C1b MnPtSn was studied in HSEsol, where its V/N equals 19.8 Å³/atom. As measured, it has a volume of 20.47 Å³/atom (diffraction).
Within rev-vdW-DF2, thallium(III) oxide (space group Ia$\bar{3}$, no. 206) is found to have a V/N of 15.3 Å³/atom. When it is measured, the volume is 14.65 Å³/atom (diffraction).
Within optB88-vdW, TbInO3 (space group P63cm) is found to have a V/N of 14.4 Å³/atom. Experiment gives TbInO3 (P63cm) a volume of 14.14 Å³/atom (273 K, diffraction).
Within PBE+U, pyrite-type manganese diselenide is found to have a V/N of 23.2 Å³/atom. When it is measured, the volume is 22.02 Å³/atom (diffraction).
cotunnite-type CaH2 (space group Pnma) was studied in OFR2, where its V/N equals 11.5 Å³/atom. In the lab, CaH2 (Pnma) shows a volume of 11.98 Å³/atom (diffraction).
Within DFT (LDA), LiClO4 (space group Pnma) is found to have a V/N of 10.9 Å³/atom. When LiClO4 (Pnma) is measured, the volume is 11.91 Å³/atom (173 K, diffraction).
Within BLYP, terbium tetraboride (space group P4/mbm, no. 127) is found to have a V/N of 10.5 Å³/atom. Experiment gives it a volume of 10.22 Å³/atom (diffraction).
Within vdW-DF2, Th3P4-type Nd$_3$Te$_4$ is found to have a V/N of 34.6 Å³/atom. In the lab, it shows a volume of 29.95 Å³/atom (diffraction).
chalcopyrite copper aluminum diselenide was studied in PBE+D3, where its V/N equals 21.4 Å³/atom. In the lab, it shows a volume of 21.54 Å³/atom (diffraction).
Within DFT (PBE), wurtzite magnesium telluride (space group P6$_3$mc, no. 186) is found to have a V/N of 34.6 Å³/atom. Measurements on MgTe (P63mc) find a volume of 32.42 Å³/atom (diffraction).
orthorhombic lanthanum ferrite (space group Pnma, no. 62) was studied in r2SCAN+U, where its V/N equals 12.2 Å³/atom. Experimentally, it has a volume of 12.11 Å³/atom (diffraction).
alpha-V2O5 (space group Pmmn) was studied in r2SCANh, where its V/N equals 12.7 Å³/atom. In the lab, V2O5 (Pmmn) shows a volume of 12.80 Å³/atom (292 K, diffraction).
GaMo4S8 (space group F-43m) was studied in MS2, where its V/N equals 17.9 Å³/atom. Measurements on GaMo4S8 (F-43m) find a volume of 17.77 Å³/atom (diffraction).
Within r2SCANh, Ti$_2$Ga (space group P6$_3$/mmc, no. 194) is found to have a V/N of 16.2 Å³/atom. Measurements on it find a volume of 16.15 Å³/atom (diffraction).
Within DFT (LDA), titanite-type CaSi$_2$O$_5$ is found to have a V/N of 9.8 Å³/atom. As measured, it has a volume of 10.00 Å³/atom (diffraction).
Within AM05, tetragonal sodium thioantimonate is found to have a V/N of 23.6 Å³/atom. In the lab, Na3SbS4 (P-421c) shows a volume of 23.39 Å³/atom (diffraction).
pyrochlore lanthanum hafnate (space group Fd$\bar{3}$m, no. 227) was studied in r2SCAN0, where its V/N equals 14.1 Å³/atom.
Within optB86b-vdW, antifluorite magnesium silicide is found to have a V/N of 21.2 Å³/atom. As measured, it has a volume of 21.22 Å³/atom (diffraction).
NaCl-type ytterbium monoselenide was studied in r2SCANh, where its V/N equals 25.5 Å³/atom. Experimentally, it has a volume of 22.67 Å³/atom (diffraction).
Cs$_2$Ba$_3$(P$_2$O$_7$)$_2$ (space group P2$_1$2$_1$2$_1$, no. 19) was studied in vdW-DF3-opt2, where its V/N equals 17.5 Å³/atom. As measured, Cs2Ba3(P2O7)2 (P212121) has a volume of 17.60 Å³/atom (296 K, diffraction).
Within vdW-DF3-opt2, CsCl-type iron monoaluminide is found to have a V/N of 11.6 Å³/atom. In experiments on it, the volume is 12.32 Å³/atom (diffraction).
Within DFT (LDA), strontium azide (space group Fddd, no. 70) is found to have a V/N of 13.8 Å³/atom.
Within rVV10, LuAg$_2$ (space group I4/mmm, no. 139) is found to have a V/N of 20.9 Å³/atom.
Within LAK, GdPt (space group Pnma, no. 62) is found to have a V/N of 23.8 Å³/atom. Measurements on it find a volume of 22.25 Å³/atom (diffraction).
yuanjiangite (AuSn) was studied in MS2, where its V/N equals 22.9 Å³/atom. Measurements on AuSn (P63/mmc) find a volume of 22.35 Å³/atom (diffraction).
alpha-thorium dicarbide was studied in PET-OMATPES (a learned potential that was trained on r2SCAN), at its own relaxed structure and not DFT's, where its V/N equals 15.6 Å³/atom. Measurements on it find a volume of 14.69 Å³/atom (diffraction).
Within PET-OMATPES (a learned potential that was trained on r2SCAN), at its own relaxed structure and not DFT's, GdC2 (space group I4/mmm) is found to have a V/N of 14.5 Å³/atom.
nickel niobate (space group Pbcn, no. 60) was studied in revTPSS, where its V/N equals 11.1 Å³/atom. Experimentally, it has a volume of 11.16 Å³/atom (diffraction).
Within MS2, CsErZnTe3 (space group Cmcm) is found to have a V/N of 35.7 Å³/atom. In experiments on it, the volume is 35.01 Å³/atom (153 K, diffraction).
CsGeB$_3$O$_7$ (space group Pna2$_1$, no. 33) was studied in r2SCAN+rVV10, where its V/N equals 13.4 Å³/atom. In experiments on CsGeB3O7 (Pna21), the volume is 13.69 Å³/atom (293 K, diffraction).
Within hybrid DFT (HSE06), ScAu$_2$ (space group I4/mmm, no. 139) is found to have a V/N of 18.3 Å³/atom.
bismuth thiophosphate (space group Ibca, no. 73) was studied in hybrid DFT (HSE06), where its V/N equals 25.1 Å³/atom. Experimentally, it has a volume of 24.13 Å³/atom (diffraction).